With PBE0@PBE, we obtain for cinnabar-type HgTe a calculated E_g of 1.2 eV. In experiments on HgTe (zincblende, F-43m), the band gap is 0.0 eV (298 K, zero-gap, direct). With vdW-DF-cx, we obtain for Pd2GeSi (P21) (on the lattice of Ni2GeSi) a calculated E_g of 0.0 eV. With r²SCAN, we obtain for SrNbPS6 (P312) a calculated E_g of 0.0 eV. With GGA-PBEsol, we obtain for YNbO4 (P-4m2) a calculated E_g of 1.7 eV. Experimentally, YNbO4 (monoclinic fergusonite, C2/c) has a band gap of 4.56 eV (powder, 300 K, diffuse reflectance).